DFT results

Q: What does r²SCAN give for cubic CaPtBe in P2₁3?
A: The enthalpy of formation is -0.70 eV atom⁻¹.

Task: estimate the phonons alone in PBEsol, at 300 K result for rhombohedral Ca₂Pd₃Ge in R3̄m.
Answer: 300 K mean free path of conduction electrons 15.9 nm

Q: What does r²SCAN with spin-orbit coupling give for hexagonal ordered LiSrSb₀.₅P₀.₅ in P6̄m2?
A: The spin-orbit split-off energy Δ_SO (r2SCAN) is 0.416 eV, the spin splitting at the top of the valence band with the r2SCAN meta-GGA is 0.000 meV, the α_R (VBM, r2SCAN) is 0.00 eV Å, the r²SCAN spin-splitting energy ΔE at the CBM is 0.000 meV and the r2SCAN Rashba coefficient α_R at the CBM is 0.01 eV Å.

Task: estimate the r²SCAN result for orthorhombic WRe₃AlB₄ in Imm2.
Answer: enthalpy of formation -0.23 eV atom⁻¹

Q: What does HSE06 with spin-orbit coupling give for rhombohedral Pb₂CdWO₆ in R3?
A: The HSE06 valence-band-edge Rashba constant is 0.16 eV Å, the overall single-axis fraction of the CBM spin texture (HSE06) is 38 %, the HSE06+SOC band gap indirectness (E_dir − E_g) is 0.01 eV, the overall proportion of VBM spin polarization along one axis from HSE06 is 38 % and the valley splitting energy at the top of the valence band with the HSE06 hybrid functional is 0.000 meV.

Q: What does HSE give for rhombohedral Li₂Mg₄O₅ in R3̄m?
A: The calculated minimum vertical gap between the valence and conduction bands is 5.97 eV, the mass per unit volume is 3.23 g cm⁻³ and the formation energy ΔE_cp relative to the most competing phases is 122 meV/atom.

Task: estimate the r²SCAN result for Ru2B3 in P63/mmc.
Answer: ρ(300 K) for 8 nm × 8 nm wire from r2SCAN 13.4 μΩ-cm

Q: What does r²SCAN+D4 give for monoclinic antimonyl bromide in P2₁/m?
A: The mass per unit volume is 4.84 g cm⁻³ and the formation energy ΔE_cp relative to the most competing phases is 22 meV/atom.

Task: estimate the r²SCAN result for hexagonal rhenium(VI) oxide in P6₃22.
Answer: enthalpy of formation -1.68 eV atom⁻¹
In the lab, ReO3 (Pm-3m) shows a formation enthalpy of -605 kJ/mol (298 K).

Task: estimate the HSE result for rhombohedral calcium cyanate in R32.
Answer: enthalpy of formation -1.24 eV atom⁻¹

Q: What does PET-MAD, harmonic (on a structure that the potential relaxed and DFT didn't) give for rhombohedral Hf₂V₃Os in R3̄m?
A: The MLIP-predicted lowest ω_opt(Γ) (< 0 if imaginary) is 124 cm⁻¹, the MLIP highest zone-center phonon frequency without the non-analytical correction is 290 cm⁻¹, the lowest vibrational wavenumber among modes that double the unit cell (machine-learned force field, negative when imaginary) is 68 cm⁻¹, the wavenumber of the largest imaginary mode from a machine-learned force field (written as negative, 0 if absent) is 0 cm⁻¹, the phonon ω_max (MLIP) is 290 cm⁻¹ and the ⟨ω_ph⟩ (ML potential) is 158 cm⁻¹.

Q: What does r²SCAN+rVV10 give for GeO2 in P-3m1?
A: The V/N is 10.8 Å³ per atom.
In the lab, GeO2 (P42/mnm) shows a volume of 9.23 Å³/atom (diffraction).

Q: What does HSE give for trigonal ZnGe₂As₂S₂ in P3̄m1?
A: The calculated bandgap is 1.64 eV.

Q: What does HSE06 with spin-orbit coupling give for NbSe2I2 in C2/m?
A: The calculated bandgap is 1.65 eV.

Q: What does r²SCAN give for hexagonal La₂Cu₂Cl in P6̄m2?
A: The enthalpy of formation is -0.87 eV atom⁻¹.

Q: What does GGA-PBEsol give for tetragonal RhIrAl₂ in P4/mmm?
A: The electron-phonon resistivity at 300 K is 5.3 μΩ-cm.